Calculated properties

According to DFT-HSE06, MgS₂O₇ [#2] has a ΔH_f of -1.73 eV atom⁻¹.
According to DFT-r2SCAN, CaYAlSiO6 [Pc] has a total magnetic moment per atom of 0.00 μ_B/atom.
At the DFT-r2SCAN level, a BiCrTeO₆(0001) slab [#163] shows an IP of 4.53 eV.
At the DFT-r2SCAN level, Cu2CdSiSe2S2 [C2] shows a volume of 20.6 Å3/atom.
According to DFT-HSE06, BaFeF₄ [#36] has a maximum magnetic moment on an individual atom of 3.43 μ_B, a J_s of 0.00 T and an energy gain of the FM state over the most stable alternative spin configuration of -19 meV per magnetic atom. In the lab, it shows an ordered moment of 4.1 μB (for Fe, 4.2 K).
According to DFT-r2SCAN, Bi₂NiO₆ [#136] has a maximum magnetic moment on an individual atom of 1.59 μ_B, a J_s of 0.00 T and an energy gain of the FM state over the most stable alternative spin configuration of -17 meV per magnetic atom.
According to DFT-r2SCAN, La11Mg9Co4 [Cmmm] has an intermediate-to-maximum principal plasma frequency ratio of 0.70, a solar absorptance α_s (flat surface) of 40 %, a luminous transmittance in daylight (200 nm film) of 0.00 %, a −ε_1/ε_2 at 555 nm of 0.32, a R at 555 nm of 58 % and a polarization contrast in reflectance at 555 nm of 3 points.
According to DFT-HSE06, Rb₃PdO₂ [#58] has a calculated electronic band gap of 1.82 eV.
At the DFT-r2SCAN level, HfZr3O [P-1] shows a calculated density of 8.22 g/cm3, an E_hull (compound itself excluded from the hull) of 11 meV per atom, a cohesive energy of 6.46 eV atom⁻¹ and a Fermi-level density of states of 0.46 per eV per atom.
At the DFT-r2SCAN level, an alpha-Ta₅Si₃(101) slab shows a surface energy per unit area of 2.34 J/m^2.
At the r2SCAN+U level, double perovskite Sr₂NiWO₆ [#87] (remark: without LO-TO splitting) shows a highest Γ-point phonon frequency of 853 1/cm. Experimentally, Sr2NiWO6 (I4/m) has a highest zone-centre phonon of 850 cm⁻¹ (powder, Raman).
According to r2SCAN+rVV10, Ba₄GaI₃ [#12] has a ΔH_f of -1.35 eV atom⁻¹.
According to r2SCAN+rVV10, an YAl₃Cl₁₂(101̄2) slab [#151] (remark: perhaps lowered by a distortion) has a surface energy per unit area of 0.17 J/m^2.
According to phonons alone in r2SCAN, at 300 K, Zr₂O [#149] has a r2SCAN electron mean free path at 300 K, including any spin-orbit correction of 3.1 nm and an electron-phonon resistivity ρ_e-ph at T = 300 K of 119.85 micro-ohm cm.
At the DFT-r2SCAN level, a PtS-type PtO(101) slab shows a surface energy per unit area of 1.15 J/m^2.
According to DFT-HSE06, ordered ZnGe₀.₅Si₀.₅N₂ [#31] has a calculated min. direct gap of 3.52 eV, a calculated E_g (with SOC) of 3.49 eV, a calculated density of 5.53 g/cm3 and an E_hull (compound itself excluded from the hull) of 41 meV per atom.